First-principles data

rhombohedral nickel oxide NiO (space group R-3m) | DFT (PBEsol) | volume: 8.7 Å³/atom; vs experiment: NiO (Fm-3m): volume = 9.11 Å³/atom (diffraction)
tetragonal hafnium mercury nitride Hf2HgN2 (space group P4mm) | PET-OMAD-S (machine-learned potential) | volume: 18.5 Å³/atom
TiVC2 (space group R-3m) | LAK | volume: 9.7 Å³/atom
fluorite HfO2, under 4 GPa | DFT (PBEsol) | volume: 10.4 Å³/atom; vs experiment: HfO2 (Fm-3m) at ambient pressure: volume = 11.15 Å³/atom (diffraction)
trigonal Ga5BP6 (space group P3m1) | GFN1-xTB (tight binding) | volume: 20.8 Å³/atom
tetragonal Hf2Sn2PI (space group P4mm) | r2SCAN meta-GGA | volume: 22.5 Å³/atom
trigonal ordered CdPbS1.5Se0.5 (space group P3m1) | DFT (PBEsol) | volume: 29.6 Å³/atom
monoclinic hafnium tantalum niobium carbide HfTa2NbC4 (space group P2/m) | r2SCAN meta-GGA | volume: 11.5 Å³/atom
orthorhombic hafnium titanium oxide HfTi2O6 (space group C222) | DFT (PBE) | volume: 21.6 Å³/atom
hcp Cd | PET-OMat-S (machine-learned potential) | volume: 22.7 Å³/atom; vs experiment: volume = 21.59 Å³/atom (diffraction)
Ti2MoIrSi4 (space group Pm), -4.5% biaxial strain in the (001) plane | DFT (PBE) | volume: 14.1 Å³/atom
trigonal CdZn2S2Se (space group P3m1), -1.2% equibiaxial strain in (0001) | Stillinger-Weber (force field) | volume: 21.9 Å³/atom
In2AlN3 (space group P-3m1) | MACE-MPA-0 (machine-learned potential) | volume: 11.5 Å³/atom
orthorhombic titanium niobium sulfide TiNbS4 (space group Cmmm) | DFT (PBEsol) | volume: 19.4 Å³/atom
tetragonal ordered HgS0.5Te0.5 (space group P-4m2), ε_[001] = +0.5%, uniaxial | PET-OMAD-S+D3(BJ) (machine-learned potential) | volume: 28.8 Å³/atom
trigonal VNbCN (space group P3m1) | DFT (PBEsol) | volume: 9.9 Å³/atom
one-dimensional long-period superstructure PdCu3 (space group P4/mmm) | DFT (PBEsol) | volume: 12.2 Å³/atom; vs experiment: PdCu3 (P4mm): volume = 12.61 Å³/atom (diffraction)
orthorhombic sodium lithium silver fluoride Na2LiAg2F5 (space group Imm2), under 3 GPa | DFT (PBEsol) | volume: 12.1 Å³/atom
Al3P2As (space group P3m1) | PET-OMAD-S (machine-learned potential) | volume: 21.2 Å³/atom
EuRh2Zn10 (space group Cmcm) | PBE+U | volume: 16.4 Å³/atom
Si5Ge2Sn3 (space group Cm), +3% biaxial strain in the (001) plane | PET-OMat-S (machine-learned potential) | volume: 26.0 Å³/atom
orthorhombic W4Mo3 intermetallic (space group Fmm2) | DFT (PBEsol) | volume: 15.6 Å³/atom
SrHg (space group Pm-3m) | SevenNet-l3i5 (machine-learned potential) | volume: 32.5 Å³/atom; vs experiment: volume = 30.93 Å³/atom (diffraction)
orthorhombic Ba2CoPd4Al4 intermetallic (space group Cmce) | DFT (PBE) | volume: 20.3 Å³/atom
La2ScAlO6 (space group C2/m), +3% biaxial strain in the (100) plane | r2SCAN meta-GGA | volume: 12.5 Å³/atom
monoclinic Ti3SiO8 (space group C2/m) | SevenNet-0 (machine-learned potential) | volume: 10.0 Å³/atom
cubic Li3In intermetallic (space group Fm-3m) | DFT (PBE) | volume: 18.3 Å³/atom
monoclinic Ti2Si2N4SO (space group Cm) | DFT (PBE) | volume: 13.5 Å³/atom
bcc Li | DFT (PBE) | volume: 20.2 Å³/atom; vs experiment: volume = 21.61 Å³/atom (293 K, diffraction)
trigonal tungsten molybdenum nitride WMo2N3 (space group P-3m1), ε_[0001] = +2%, uniaxial | DFT (PBEsol) | volume: 9.9 Å³/atom
rhombohedral gallium aluminum oxide GaAlO3 (space group R-3), -1.2% equibiaxial strain in (10-10) | MACE-MPA-0 (machine-learned potential) | volume: 9.2 Å³/atom
tetragonal scandium bismuth oxide ScBiO4 (space group I-4) | SevenNet-l3i5+D3(BJ) (machine-learned potential) | volume: 28.3 Å³/atom